DFT results

r2SCAN+U run on NiBaNaF₇ (space group P1̄, No. 2), spin-unpolarized finished: density = 3.57 g/cm³
r²SCAN run on NaSb₂F₇ (space group C2, No. 5) finished: net moment = 0.00 μB/atom
PET-MAD, on structures that it relaxed and DFT didn't run on ThOSe (space group P4/nmm, No. 129), (100)-oriented surface (remark: on (100), nearest to Se and Th) finished: barrier to splitting adsorbed H2O by a learned potential, which relaxed the structures = 0.46 eV, transition-state energy for splitting H2O by a learned potential, which relaxed the structures = -0.92 eV, energy of H2O's fragments side by side by a learned potential, which relaxed the structures = -1.66 eV
GGA-PBE run on Pt₈Li₄Cs (space group P6̄m2, No. 187), (0001)-oriented surface finished: surface energy = 0.25 J/m2
r2SCAN+rVV10 run on KNO₂ (space group Imm2, No. 44) finished: energy of formation = -1.02 eV/atom; vs experiment: KNO2 (phase not stated): formation enthalpy -370.3 kJ/mol (298 K)
GGA-PBEsol run on 20 µm thick 3C-AlN layer doped at 2 × 10¹⁵ cm⁻³ finished: energy above the binaries = 22.7 meV per atom
GGA-PBE run on Pb₅Ba₃ (space group Cmcm, No. 63) finished: volume = 38.0 Å³/atom; vs experiment: volume 35.91 Å³/atom (diffraction)
PBE segregation energy in McLean's isotherm run on 200 nm grain size Cu–0.07% Zr with Σ5(310) CSL boundaries finished: solute left in the grains = 0.013 at%
RPBE run on ZrMoP (space group P-62m), (11-21) surface finished: adsorption energy of N by RPBE = -1.92 eV
r²SCAN run on Rb2Li3InS4 (space group P42/nnm) finished: density = 3.07 g/cm³, energy above competing phases = -23 meV/atom, cohesive energy = 3.43 eV/atom
VASP (PBEsol) run on GaSb with an AlSb content of 10% and cadmium doping of 10^18.5 cm⁻³, for a growth temperature of 525 °C and an anion share of 0.2 (remark: in holes, at the solubility limit) finished: log10 of the doping limit per cm³ = 19.96
r²SCAN run on Ba2SrH6 (space group P-62m) finished: density = 4.02 g/cm³, energy above competing phases = 5 meV/atom, cohesive energy = 2.85 eV/atom